Formula; Symmetry; Case; Method; Result; measured
Ca₆GeO₂Si; Imm2, orthorhombic; uniaxial strain ∥ [100]: +2.4%, transverse dimensions constant; MACE-MPA-0 (machine-learned potential); "E_strain 4.211 meV/atom; tension-positive uniaxial stress 2.573 GPa"; -
NbO₄Y; Cmmm, orthorhombic; -; HSE06@PBE; calculated VBM–CBM gap 4.3 eV; NbO4Y (monoclinic fergusonite, C2/c): band gap = 4.56 eV (powder, 300 K, diffuse reflectance)
Hg₂O₇Pt₂; Fd3̄m, cubic; ε_[001] = +1%, uniaxial; PET-OMAD-S (machine-learned potential); "E_strain 0.692 meV/atom; tension-positive uniaxial stress 1.882 GPa"; -
AsFe₄P; P2₁/m, monoclinic; nonmagnetic calculation; WC; electronic density of states near the Fermi level (within about 0.4 eV) 1.528 states/eV per atom; -
S₄SnTi; -; 2D form, in-plane εxx = εyy = -3%; PBE; workfunction 6.1 eV; -
CdHgTe₂; Cm, monoclinic; ordered Cm structure with 56% unlike-atom pairs; PBEsol; relative energy vs. the Cm ordering with 39% heteroatomic pairs 0.850 meV/atom; -
ilmenite-type MgO₃Sn; R3̄, rhombohedral; -; HSE06; calculated VBM–CBM gap 4.4 eV; MgO3Sn (phase not stated): optical gap = 3.38 eV (film, direct allowed, spray-deposited from 1:1 Mg:Sn solution, annealed at 500 C, Tauc plot)
Al₂BGaN₄; P3m1, trigonal; -; HSE06@PBE; calculated lowest direct band-gap energy E_dir 4.838 eV; -